DFT results

compound	symmetry	system	method	atomic volume [Å3/atom]	expt.
In₈CuAg₃	C222	-	r²SCAN	22	-
W3Mn3B4	Amm2	+1% uniaxial strain along [001]	MACE-MPA-0 (machine-learned potential)	10	-
Ni₇Dy₃Ge₄	Pnnm	-	PBE	15	-
Nb2CoCuSn2	P3m1	+3% uniaxial strain along [1-100]	PBEsol	16	-
Al₉Ni₂Sr	P6/mmm	-	PBE	18	-
cubic SrTiO3	Pm-3m	+1.6% uniaxial strain along [111]	PBE	12	unstrained SrTiO3 (Pm-3m): volume = 11.91 Å³/atom (diffraction)
ZrN	P63/mmc	+3% biaxial strain in the (0001) plane	PET-MAD-S 1.6 (machine-learned potential)	13	unstrained ZrN (Fm-3m): volume = 11.99 Å³/atom (diffraction)
LiNi	Pm3̄m	-	PBE	11	-
InCu7O4	C2/m	+1% uniaxial strain along [001]	MACE-MPA-0+D3(BJ) (machine-learned potential)	14	-
SnGe5Se6	Pm	-	PBEsol	23	-
CsPd2F5	Imma	+1.5% biaxial strain in the (001) plane	PBE	19	unstrained CsPd2F5 (Imma): volume = 17.03 Å³/atom (diffraction)
AlSc₅N₆	C2/m	+1% [100] uniaxial strain	MACE-MPA-0 (machine-learned potential)	11	-